DFT results

- CaF2-type PtGa2: DFT (r2SCAN) volume 17.4 A^3/atom [experiment: volume 17.21 Å³/atom (diffraction)]
- RbTaOIBr3 (No. 1): HSE06+D3(BJ) (remark: doubtful) conduction-band effective mass 1.60 m_e
- Ti2VAg (No. 131): HISS density of states N(E) averaged over approximately EF ± 0.2 eV 0.613 states/eV per atom
- ScZrCu6 (P4/mmm): DFT (r2SCAN) mass density 7.372 g cm⁻³, mean nearest-neighbour distance 2.729 Å, unit-cell parameter a 5.519 Å, cell length c 3.827 Å, mean Cu-site bond distance (CN = 12) 2.742 Å
- HfZr2GeC4 (No. 156): DFT (r2SCAN) directionally averaged hole effective mass (harmonic mean) 1.140 m_e
- Ta3FeRh2 (P4/mmm): hybrid DFT (HSE06) volume 15.0 A^3/atom
- Fr2PbCl4 (No. 139): DFT (r2SCAN) conduction-band effective mass 0.34 m_e
- rock-salt TiC (No. 225), +1.5% axial strain in the [001] direction: hybrid DFT (HSE06) density of states N(E) averaged over approximately EF ± 0.2 eV 0.096 states/eV per atom, elastic strain energy 3.249 meV per atom, axial stress under uniaxial loading (tensile positive) 6.939 GPa